Simulation summary

CuAgZnTiS4 (I-4) by rSCAN → calculated min. direct gap 1.136 eV
CaBi2ZrO6 (R3, rhombohedral), pressure: 4.5 GPa by v2-sregTM → calculated min. direct gap 3.338 eV
Ca2SnSe3 (P-3m1, trigonal) by WC → calculated min. direct gap 1.198 eV
Mg3HgS4 (P-43m, cubic), pressure: 2 GPa by HSE06 → calculated min. direct gap 3.105 eV
SrCaGe2Se4 (P2/m), +2.4% biaxial strain in the (001) plane by DD-r2SCANH → calculated min. direct gap 2.009 eV
CuPt-ordered In2PAs (R3m, rhombohedral) by HISS → calculated min. direct gap 1.264 eV
YLuSi2O7 (C2) by sX-LDA → calculated min. direct gap 6.228 eV
PbLaAuSeTe2 (Cmcm, orthorhombic), at the lattice parameters of PbLaAgSeTe2 by CAM-B3LYP → calculated min. direct gap 3.918 eV
trirutile magnesium tantalate, biaxially strained by -1.5% in the (001) plane by optB88-vdW → calculated min. direct gap 3.143 eV; vs experimental value: unstrained MgTa2O6 (P42/mnm): band gap = 4.28 eV (absorption edge in optical transmission)
Cs2LiAlCl6 (Fm-3m, cubic), at the lattice parameters of Cs2LiScCl6 by SCAN → calculated min. direct gap 4.564 eV
ScInSe3 (P21/m) by DD-r2SCANH → calculated min. direct gap 2.437 eV
Sr2OIBr (Ima2), +1.5% biaxial strain in the (100) plane by r2SCANh → calculated min. direct gap 4.656 eV, energy relative to the unstrained structure 1.630 meV/atom, half-trace of the in-plane stress tensor (compression negative) 0.554 GPa
ScLiO2 (R-3m, rhombohedral) by HSE06 → calculated min. direct gap 5.282 eV
rutile tin dioxide by DD-r2SCANH → calculated min. direct gap 3.708 eV; vs experimental value: band gap = 3.6 eV (tetragonal)
β-silicon carbide, biaxially strained by +1.5% in the (111) plane by HISS → calculated min. direct gap 6.289 eV; vs experimental value: unstrained SiC (3C, F-43m): smallest direct gap = 6.0 eV (298 K)
BaSr2CaSe4 (Cmmm, orthorhombic), biaxially strained by +1.5% in the (010) plane by TPSSh → calculated min. direct gap 2.775 eV
lutetium tantalate (P2/c, monoclinic) by HSE06 → calculated min. direct gap 6.198 eV
Lu2TaNbSe8 (C2) by r²SCAN (remark: doubtful: the gap is so narrow that the bands may be crossed or inverted) → calculated min. direct gap 0.431 eV
NaAlH2 (Cmcm, orthorhombic) by evGW0@r2SCAN → calculated min. direct gap 1.997 eV
aluminum nitride (P6_3/mmc, hexagonal) by HSE06 → calculated min. direct gap 6.769 eV; vs experimental value: AlN (F-43m): smallest direct gap = 5.93 eV (film, spectroscopic ellipsometry)
ScSb2Se2S2Br (C2/m, monoclinic), uniaxial strain ∥ [010]: +1% by HSE06+D3(BJ) → calculated min. direct gap 1.821 eV, energy relative to the unstrained structure 0.619 meV/atom, applied uniaxial stress (σ > 0 for tension) 0.823 GPa
phosphorus trichloride (P6_3, hexagonal), pressure: 0.5 GPa by HSE06+D3 → calculated min. direct gap 5.312 eV
Sc4Al3N7 (R3m) by GW (G0W0@r2SCAN) → calculated min. direct gap 2.506 eV
KLiSe (P4/nmm, tetragonal), pressure: 4.5 GPa by PBE0@PBE → calculated min. direct gap 4.984 eV
BiSeBr (P21/m) by HSE06+D3 → calculated min. direct gap 2.338 eV; vs experimental value: BiSeBr (Pnma): smallest direct gap = 1.54 eV (film, room-temperature photoluminescence peak)
gamma-copper(I) iodide, pressure: 2 GPa by GW (G0W0@PBE) → calculated min. direct gap 2.280 eV; vs experimental value: CuI (zincblende, F-43m) at ambient pressure: band gap = 3.1 eV
BaSrAgBi (F-43m) by HISS → calculated min. direct gap 0.651 eV
tungsten oxytetrafluoride (I4, tetragonal) by HSE06 → calculated min. direct gap 6.439 eV
Li2LaInO4 (I-42m, tetragonal) by GAM → calculated min. direct gap 3.250 eV
HgGeF6 (R-3m, rhombohedral), at the lattice parameters of HgHfF6 by PBEsol → calculated min. direct gap 1.943 eV
Rb4Na2PAs (P-6m2, hexagonal), at the lattice parameters of K4Na2PAs by HSE06 → calculated min. direct gap 0.989 eV
barium metaplumbate (C2/m, monoclinic) by WC → calculated min. direct gap 1.262 eV